{"compound": "C3 N3 Ru2 Ta4", "space_group": "P-62m, No. 189", "system": "ε_biax = -3% in the (10-10) plane", "method": "DFT-PBE", "DOS within ~0.4 eV of EF [states/eV per atom]": 0.520, "E_strain [meV atom⁻¹]": 42.43, "mean in-plane normal stress in the tension-positive convention [GPa]": -22.12}
{"compound": "Hf2 Nb1 O8 Zr1", "space_group": "P-4m2, No. 115", "system": "ε_[110] = -1.5%, uniaxial", "method": "DFT-PBE", "remark": "doubtful: the average over energy may be far from the value at the Fermi level itself, and can even change the other way", "DOS within ~0.4 eV of EF [states/eV per atom]": 0.263}
{"compound": "Cd7 Pt3", "space_group": "Im-3m, No. 229", "system": "same cell size and shape as Pt3In7", "method": "PW91", "DOS within ~0.4 eV of EF [states/eV per atom]": 0.386}
{"compound": "Al3 C5 Zr3", "space_group": "P63/mmc, No. 194", "system": "at 6 GPa", "method": "DFT (r2SCAN)", "DOS within ~0.4 eV of EF [states/eV per atom]": 0.084}
{"compound": "Mo5 N8 W3", "space_group": "P-6m2, No. 187", "method": "r²SCAN+rVV10", "DOS within ~0.4 eV of EF [states/eV per atom]": 0.364}
{"compound": "Ge1 Si11", "space_group": "C222, No. 21", "method": "DFT (LDA)", "DOS within ~0.4 eV of EF [states/eV per atom]": 0.358}
{"compound": "chromium monoantimonide", "space_group": "Cmcm, No. 63", "experiment": "CrSb (P63/mmc): ordered moment = 2.7 μB (for Cr, 298 K, neutron diffraction)", "method": "DFT (LDA)", "DOS within ~0.4 eV of EF [states/eV per atom]": 0.624, "spin polarization around the Fermi energy [%]": 26.76, "max. atomic spin moment ms [μ_B]": 2.575}
{"compound": "N6 Nb5 Ta1", "space_group": "Cm, No. 8", "system": "ε_biax = +3% in the (001) plane", "method": "DFT-PBEsol", "DOS within ~0.4 eV of EF [states/eV per atom]": 0.221}
{"compound": "Ni7AuIn4", "space_group": "P2/m", "method": "WC", "DOS within ~0.4 eV of EF [states/eV per atom]": 0.716}
{"compound": "Fe9Pt2Pd", "space_group": "P4/mmm", "method": "BLYP", "DOS within ~0.4 eV of EF [states/eV per atom]": 1.059, "spin polarization around the Fermi energy [%]": -62.90, "max. atomic spin moment ms [μ_B]": 2.776}
{"compound": "Hf1 Se4 V1", "space_group": "P21/c, No. 14", "method": "DFT (r2SCAN)", "DOS within ~0.4 eV of EF [states/eV per atom]": 0.401, "spin polarization around the Fermi energy [%]": 73.76, "max. atomic spin moment ms [μ_B]": 1.525}
{"compound": "Al12 Hf3 Sc1", "space_group": "P4mm, No. 99", "system": "ε_[001] = -3%, uniaxial", "method": "DFT (r2SCAN)", "DOS within ~0.4 eV of EF [states/eV per atom]": 0.283}
{"compound": "Cl1 Cr1 N2 Zr1", "space_group": "F222, No. 22", "method": "vdW-DF-C09", "DOS within ~0.4 eV of EF [states/eV per atom]": 0.503, "max. atomic spin moment ms [μ_B]": 2.696}
{"compound": "Pb3Hg3S2Se4", "space_group": "P4mm", "method": "DFT-PBE", "remark": "doubtful", "DOS within ~0.4 eV of EF [states/eV per atom]": 0.226}
{"compound": "Ti5Ge3", "space_group": "P63/mcm", "method": "DFT (r2SCAN)", "DOS within ~0.4 eV of EF [states/eV per atom]": 0.663}
{"compound": "nickel diarsenide", "space_group": "Pa-3, No. 205", "system": "same cell size and shape as PtAs2", "method": "DFT-PBE", "DOS within ~0.4 eV of EF [states/eV per atom]": 0.414}
{"compound": "Pt8GeSi7", "space_group": "Pm", "method": "WC", "DOS within ~0.4 eV of EF [states/eV per atom]": 0.255}
{"compound": "Hf1 Ni1 Si2", "space_group": "Pmm2, No. 25", "method": "DFT-PBE", "DOS within ~0.4 eV of EF [states/eV per atom]": 0.406}
{"compound": "RuO2", "space_group": "Pa-3", "method": "LAK", "DOS within ~0.4 eV of EF [states/eV per atom]": 0.445}
{"compound": "Nb1 S4 Te4 W3", "space_group": "Pm, No. 6", "method": "DFT (r2SCAN)", "DOS within ~0.4 eV of EF [states/eV per atom]": 0.322}
{"compound": "schafarzikite (FeSb2O4)", "experiment": "ordered moment = 3.8 μB (for Fe, 4.2 K)", "method": "DFT (LDA)", "DOS within ~0.4 eV of EF [states/eV per atom]": 0.431, "spin polarization around the Fermi energy [%]": -89.49, "max. atomic spin moment ms [μ_B]": 3.369}
{"compound": "Sb2 Sn3 Te6", "space_group": "C2/m, No. 12", "system": "ε_biax = +1% in the (010) plane", "method": "DFT-PBE", "DOS within ~0.4 eV of EF [states/eV per atom]": 0.347}
{"compound": "Mn1 Zn3", "space_group": "P4/mmm, No. 123", "experiment": "Mn1 Zn3 (α): ordered moment = 2.5 μB (for Mn, neutron diffraction)", "method": "DFT-PBE", "DOS within ~0.4 eV of EF [states/eV per atom]": 0.434, "max. atomic spin moment ms [μ_B]": 2.949}
{"compound": "Hf1 N2 W1", "space_group": "P-3m1, No. 164", "method": "DFT-PBEsol", "DOS within ~0.4 eV of EF [states/eV per atom]": 0.269, "configurational energy (C2/m ordering taken as zero) [meV atom⁻¹]": 33.49}
{"compound": "Ca1 O9 Sr2 Ta3", "space_group": "P4/mmm, No. 123", "method": "DFT-PBE", "remark": "doubtful", "DOS within ~0.4 eV of EF [states/eV per atom]": 0.220}
{"compound": "Cd5 Hg1 Te6", "space_group": "C2/m, No. 12", "system": "at 1 GPa", "method": "LAK", "remark": "doubtful", "DOS within ~0.4 eV of EF [states/eV per atom]": 0.149}
{"compound": "Nb1 Te4 W1", "space_group": "P-3m1, No. 164", "method": "DFT-PBEsol", "remark": "doubtful", "DOS within ~0.4 eV of EF [states/eV per atom]": 0.453}
{"compound": "N7 Nb4 Ta3", "space_group": "C2/m, No. 12", "system": "at 1.5 GPa", "method": "DFT (LDA)", "DOS within ~0.4 eV of EF [states/eV per atom]": 0.379}
{"compound": "C14 TiFe2", "system": "ε_biax = +2% in the (11-20) plane", "experiment": "TiFe2 (P63/mmc): ordered moment = 1.4 μB (for Fe, the largest, on the 6h site, at 4 K)", "method": "DFT-PBEsol", "DOS within ~0.4 eV of EF [states/eV per atom]": 1.309, "spin polarization around the Fermi energy [%]": -7.73, "max. atomic spin moment ms [μ_B]": 1.021, "mean in-plane normal stress in the tension-positive convention [GPa]": 6.559}
{"compound": "C3 Si2 Ta1", "space_group": "P3m1, No. 156", "system": "+1% biaxial strain in (11-20), no Poisson relaxation", "method": "DFT-PBE", "DOS within ~0.4 eV of EF [states/eV per atom]": 0.290, "E_strain [meV atom⁻¹]": 3.627, "mean in-plane normal stress in the tension-positive convention [GPa]": 4.887}
{"compound": "C1 N1 Ta4", "space_group": "P-3, No. 147", "method": "PBE+rVV10L", "DOS within ~0.4 eV of EF [states/eV per atom]": 0.326}
{"compound": "Mo3 S6 Te2 V1", "space_group": "Pm, No. 6", "system": "+1.6% axial strain along [100] at fixed cross-section", "method": "DFT (LDA)", "DOS within ~0.4 eV of EF [states/eV per atom]": 0.398, "E_strain [meV atom⁻¹]": 3.177, "stress along the uniaxial loading direction (positive for tension) [GPa]": 2.947}